Computed values

Q: What does DFT-r2SCAN give for W3Cr2 (P4/mmm)?
A: The CIE 1976 lightness is 80, the a* coordinate in CIELAB color space is 0.00, the b* is -1 and the CIELAB chroma is 1.

Q: What does r2SCAN+U give for Co$_2$AgF$_6$ (P$\bar{1}$)?
A: The electric field gradient V$_{zz}$ at Ag is -18.3 ×10²¹ V/m², the silver electric field gradient (EFG) asymmetry parameter is 0.34, the electric field gradient V$_{zz}$ at Co is 9.70 ×10²¹ V/m², the cobalt electric field gradient (EFG) asymmetry parameter is 0.24, the magnitude of e²qQ/h at the Co site is 98.5 MHz and the highest Co NQR frequency is 21.0 MHz.

Q: What does DFT-r2SCAN give for Ni$_2$YLaSi$_4$ (Amm2)?
A: The real relative permittivity (n² − k²) at 633 nm is 2.7 and the optical dielectric constant (imaginary part, 633 nm) is 17.

Task: estimate the DFT-r2SCAN result for SrMo2Si2C (P4/mmm).
Answer: DOS at E$_F$ 0.41 per eV per atom

In the lab, Al2O3 (corundum (alpha), R-3c) shows an optical gap of 8.8 eV (300 K, optical spectroscopy).
Q: What does DFT-HSE06 give for aluminium oxide (Al$_2$O$_3$) (Cmc2$_1$)?
A: The calculated electronic band gap is 6.06 eV.

Q: What does DFT-r2SCAN give for AuPdY$_2$ (Amm2)?
A: The heat of formation is -0.94 eV per atom.

Q: What does DFT-r2SCAN give for PtPd$_2$Y$_8$ (C2/m)?
A: The Y 4d electron count per atom (filled states) is 2.0, the centre of gravity of the occupied Y 4d states with respect to the Fermi energy is -1.50 eV, the Pd 4d electron count per atom (filled states) is 9.2, the centre of gravity of the occupied Pd 4d states with respect to the Fermi energy is -3.38 eV, the Pt 5d electron count per atom (filled states) is 8.9 and the centre of gravity of the occupied Pt 5d states with respect to the Fermi energy is -3.69 eV.

Task: estimate the DFT-r2SCAN result for V$_2$IrS$_4$ (C2/m).
Answer: mean Bader charge on iridium atoms 0.56 e, mean Bader charge on vanadium atoms 1.41 e and mean Bader charge on sulfur atoms -0.85 e

Task: estimate the r2SCAN+U result for Ti$_3$Am$_2$O$_8$ (C2/m).
Answer: magnetization M 1.08 Bohr magnetons per atom

Task: estimate the DFT-r2SCAN result for La4RuAu (C2/c).
Answer: DOS at E$_F$ 0.96 per eV per atom

Q: What does DFT-r2SCAN give for AlY$_2$ (I4/mmm)?
A: The heat of formation is -0.28 eV per atom.

Task: estimate the DFT-r2SCAN result for Pd2ZrIn (P63/mmc).
Answer: average interband ε₂ between 800 and 2500 nm 22

Task: estimate the DFT-r2SCAN result for Ba6RhPdAu2 (R3) (remark: metallic, and in good metals electrons carry most of the heat).
Answer: bulk-to-shear modulus ratio 2.60, longitudinal speed of sound 2.45 km/s, transverse acoustic velocity 1.24 km/s, average acoustic velocity 1.38 km/s, Debye temperature 120 K and theoretical minimum κ$_L$ 0.23 W/mK

Q: What does DFT-r2SCAN give for Mn$_4$SrP$_2$ (Cmmm)?
A: The electric field gradient V$_{zz}$ at Sr is -2.22 ×10²¹ V/m², the strontium electric field gradient (EFG) asymmetry parameter is 0.13, the magnitude of e²qQ/h at the Sr site is 16.3 MHz, the highest Sr NQR frequency is 2.72 MHz, the electric field gradient V$_{zz}$ at P is -0.75 ×10²¹ V/m² and the phosphorus electric field gradient (EFG) asymmetry parameter is 0.13.

Q: What does DFT-r2SCAN give for Zn$_2$Rh$_3$Ni (Cmmm)?
A: The DOS at E$_F$ is 0.49 per eV per atom.

In the lab, DyFeO3 (Pnma) shows a band gap of 2.1 eV (nanostructure).
Task: estimate the DFT-HSE06 result for dysprosium ferrite (DyFeO$_3$) (Pnma) (remark: 4f levels left out).
Answer: calculated electronic band gap 3.65 eV